Fe₄Pt₅ (space group I4/mmm) was studied in r2SCAN meta-GGA, where its computed band gap equals 0.00 eV. Pb7GeO16 (space group Immm) was studied in r2SCAN meta-GGA, where its computed band gap equals 0.00 eV. KLa₂NbO₆ (space group C2/m) was studied in HSE06 hybrid DFT, where its computed band gap equals 5.27 eV. Ba₂MgH₆ (space group P3̄m1) was studied in HSE06 hybrid DFT, where its computed band gap equals 3.89 eV. Within r2SCAN meta-GGA, HfNbSb (space group I4/mmm) is found to have a computed band gap of 0.00 eV. BeSO₄ (space group I4̄) was studied in DD-r2SCANH, where its computed band gap equals 12.07 eV. Within r2SCAN meta-GGA, Ta₂O₅ (space group Pmmn) is found to have a computed band gap of 2.86 eV. In the lab, Ta2O5 (phase not stated) shows a band gap of 4.0 eV (approximate). InAlP₂ (space group P4̄m2) (start: r²SCAN) was studied in GW (G₀W₀@r2SCAN), where its computed band gap equals 2.46 eV. In experiments on Al0.5In0.5P (alloy, F-43m), the smallest direct gap is 2.61 eV (film, 6e+17 carriers per cm³, p-type cladding layer in laser structure, photoreflectance). YCu4Au8 (space group I4/mmm) was studied in r2SCAN meta-GGA, where its computed band gap equals 0.00 eV. Within HSE06 hybrid DFT, KSbP2S6 (space group P21) is found to have a computed band gap of 3.17 eV. Measurements on it find a band gap of 2.9 eV (powder, 295 K, UV-vis diffuse reflectance). HoBiS₃ (space group Pnma) was studied in HSE06 hybrid DFT (remark: 4f levels left out), where its computed band gap equals 2.38 eV. Bi₂FeO₆ (space group P321) was studied in HSE06 hybrid DFT, where its computed band gap equals 0.85 eV.